1. TaAsBr (R3m, #160): PBE+D3(BJ) calculated band gap 0.0 eV
2. Na₃PS₄ (I-43m, #217), (001) surface, t_film = 10.4 Å: GGA-PBEsol EA 3.3 eV
3. Co₃Fe (Fm-3m, #225): GGA-PBE near-Fermi-level density of states (DOS, window half-width ≈ 0.4 eV) 1.246 states/eV per atom, degree of spin polarisation around E_F -75.14 %, maximum atom-resolved spin moment 2.646 μB, enthalpy of mixing ΔH_mix with respect to pure Im-3m iron and Im-3m cobalt -36.73 meV atom⁻¹
4. TaLi₇O₆ (R3, #146), Ni on the Li site (Ni_{Li}) (site 3 of 3), 14.3% Ni doping: SCAN total magnetization of the cell 1 μB, maximum atom-resolved spin moment 1.037 μB
5. NbN (I4₁md, #109), (110) surface, t_film = 5.1 Å: GGA-PBE calculated band gap 0.2 eV [experiment: bulk NbN (Fm-3m): band gap 0 eV (a metal, no gap)]
6. NiCo₂FeB₂ (Cm, #8): GGA-PBE near-Fermi-level density of states (DOS, window half-width ≈ 0.4 eV) 1.000 states/eV per atom, degree of spin polarisation around E_F -43.57 %, maximum atom-resolved spin moment 1.931 μB
7. Si₂GeC (P-4m2, #115): DFT-LDA volume per atom 15 A^3/atom
8. PtRh (R-3m, #166), neutral interstitial H (Hᵢ), platinum-rich, 32 atoms/cell: SevenNet-l3i5 (machine-learned potential) defect formation energy 0.4 eV
9. Sn₃CuAu₂ (P-3m1, #164): PET-MAD-S 1.6 (machine-learned potential) elastic tensor component C44 23.56 GPa
10. WV₂Ge₆ (C222, #21): PET-OMAD-S (machine-learned potential) formation energy per atom -0.2 eV atom⁻¹
11. Al₄GaAs₄Sb (R3m, #160): PET-MAD-S 1.6 (machine-learned potential) (remark: without LO-TO splitting) maximum zone-center phonon frequency (no LO-TO splitting) 381 1/cm
12. Pd₃Na (I4/mmm, #139), (100) surface, t_film = 7.9 Å: GGA-PBE (remark: doubtful: it includes the strain energy of another functional's geometry) γ_surf 0.8 J m-2